At the PBE+D3(BJ) level, ZnSiN2 (R3m, #160) (biaxial ε∥ = -1.5%, (0001) plane) shows a bulk modulus of 195 GPa. According to DFT (PBEsol), AlCuAg (P3m1, #156) has a bulk modulus of 121 GPa. According to PET-OMAD-S (machine-learned potential), ordered Ba0.5Sr0.5Mg2Sb2 (C2/m, #12) has a bulk modulus of 37 GPa. According to DFT (PBEsol), ordered Cd0.5Mg0.5S (R3m, #160) has a bulk modulus of 60 GPa. According to DFT (PBE), ordered Hg0.5Zn0.5S0.5Se0.5 (R3m, #160) has a bulk modulus of 52 GPa. According to DFT (PBEsol), ε-TiH2 has a bulk modulus of 151 GPa. When it is measured, the bulk modulus is 142 GPa (powder, synchrotron X-ray diffraction to 90 GPa). At the PET-OMAD-S (machine-learned potential) level, Ag3RbBr4 (Pm-3m, #221) shows a bulk modulus of 34 GPa. At the DFT (PBEsol) level, ordered AlAs0.25Sb0.75 (P-4m2, #115) shows a bulk modulus of 58 GPa.